{"compound": "rhombohedral antimony triiodide", "lab value": "volume 42.20 Å³/atom (diffraction)", "method": "PET-MAD-S 1.6+D3(BJ) (machine-learned potential)", "mean atomic volume [A^3/atom]": 40.8}
{"compound": "In2Al2PSb3", "space_group": "Pmm2", "method": "PBEsol", "mean atomic volume [A^3/atom]": 29.3}
{"compound": "orthorhombic RuWO4", "space_group": "No. 65", "system": "-1% biaxial strain in the (010) plane", "method": "PBEsol", "mean atomic volume [A^3/atom]": 10.5}
{"compound": "WC-type niobium mononitride", "space_group": "No. 187", "lab value": "volume 10.44 Å³/atom (diffraction)", "method": "PET-OMAD-S (machine-learned potential)", "mean atomic volume [A^3/atom]": 10.7}
{"compound": "orthorhombic Pb7Sn", "space_group": "No. 25", "method": "PBE", "mean atomic volume [A^3/atom]": 43.1}
{"compound": "trigonal ordered PtSe1.5Te0.5", "space_group": "No. 156", "system": "-2.4% biaxial strain in the (0001) plane", "method": "vdW-DF-C09", "mean atomic volume [A^3/atom]": 21.2}
{"compound": "orthorhombic Pb2Cs2Cl3IBr2", "space_group": "No. 25", "system": "+2% biaxial strain in the (001) plane", "method": "PET-MAD-S 1.6 (machine-learned potential)", "mean atomic volume [A^3/atom]": 42.0}
{"compound": "rhombohedral ordered Sn0.5Ge0.5Se", "space_group": "No. 166", "system": "-1.5% biaxial strain in the (11-20) plane", "method": "PBE", "mean atomic volume [A^3/atom]": 24.6}
{"compound": "Mn2Co2N", "space_group": "P4/mmm", "system": "-2% biaxial strain in the (110) plane", "method": "PET-OMat-S (machine-learned potential)", "mean atomic volume [A^3/atom]": 10.4}
{"compound": "rhombohedral Al3In4P3As4", "space_group": "No. 160", "system": "-1% biaxial strain in the (0001) plane", "method": "PBE", "mean atomic volume [A^3/atom]": 25.4}
{"compound": "rhombohedral Al (aluminum)", "space_group": "No. 167", "lab value": "Al (Fm-3m): volume 16.41 Å³/atom (diffraction)", "method": "PW91", "mean atomic volume [A^3/atom]": 17.2}
{"compound": "rhombohedral ordered AlP0.5Sb0.5", "space_group": "No. 160", "system": "+1.6% biaxial strain in the (0001) plane", "method": "PET-MAD-S 1.6 (machine-learned potential)", "mean atomic volume [A^3/atom]": 25.4}
{"compound": "YInF6", "space_group": "P4/mmm", "system": "+1.5% biaxial strain in the (110) plane", "method": "r2SCAN+SOC", "mean atomic volume [A^3/atom]": 19.5}
{"compound": "monoclinic Sb2Ga2PAs3", "space_group": "No. 6", "method": "PBEsol", "mean atomic volume [A^3/atom]": 25.6}
{"compound": "monoclinic ZrSi3O8", "space_group": "No. 10", "method": "MACE-MPA-0 (machine-learned potential)", "mean atomic volume [A^3/atom]": 9.2}
{"compound": "rhombohedral Zr3BaO6", "space_group": "No. 155", "system": "at 15 GPa", "method": "LDA", "mean atomic volume [A^3/atom]": 12.2}
{"compound": "ZnP2O6", "space_group": "Cc", "system": "+1% uniaxial strain along [100]", "lab value": "unstrained ZnP2O6 (Cc): volume 13.17 Å³/atom (293 K, diffraction)", "method": "CHGNet 0.3.0 (machine-learned potential)", "mean atomic volume [A^3/atom]": 14.1}
{"compound": "hexagonal PdBi", "space_group": "No. 194", "system": "+0.8% uniaxial strain along [1-100]", "lab value": "unstrained PdBi (P63/mmc): volume 22.04 Å³/atom (diffraction)", "method": "PW91", "mean atomic volume [A^3/atom]": 23.6}
{"compound": "rhombohedral MoCrC2", "space_group": "No. 166", "method": "PBE", "mean atomic volume [A^3/atom]": 9.6}
{"compound": "monoclinic MoW3Se4Te4", "space_group": "No. 8", "system": "-0.8% biaxial strain in the (100) plane", "method": "MACE-MPA-0+D3(BJ) (machine-learned potential)", "mean atomic volume [A^3/atom]": 22.4}
{"compound": "tetragonal MgSnS2", "space_group": "No. 99", "system": "at 4 GPa", "method": "rev-vdW-DF2", "mean atomic volume [A^3/atom]": 21.5}
{"compound": "wurtzite cadmium telluride", "space_group": "No. 186", "lab value": "CdTe (F-43m): volume 34.01 Å³/atom (diffraction)", "method": "LDA", "mean atomic volume [A^3/atom]": 33.6}
{"compound": "tetragonal Zn4Mn3Mo", "space_group": "No. 123", "method": "PBEsol", "mean atomic volume [A^3/atom]": 13.2}
{"compound": "rhombohedral MgSnN2 (magnesium tin nitride)", "space_group": "No. 160", "system": "at 10 GPa", "method": "PET-OMAD-S (machine-learned potential)", "mean atomic volume [A^3/atom]": 13.1}